PBE run on LaFeSi (100) surface [P4/nmm], 12.1-Å-thick slab (remark: doubtful) finished: work function = 3.16 eV; vs measured: LaFeSi (P4/nmm): work function 3.2 eV (powder)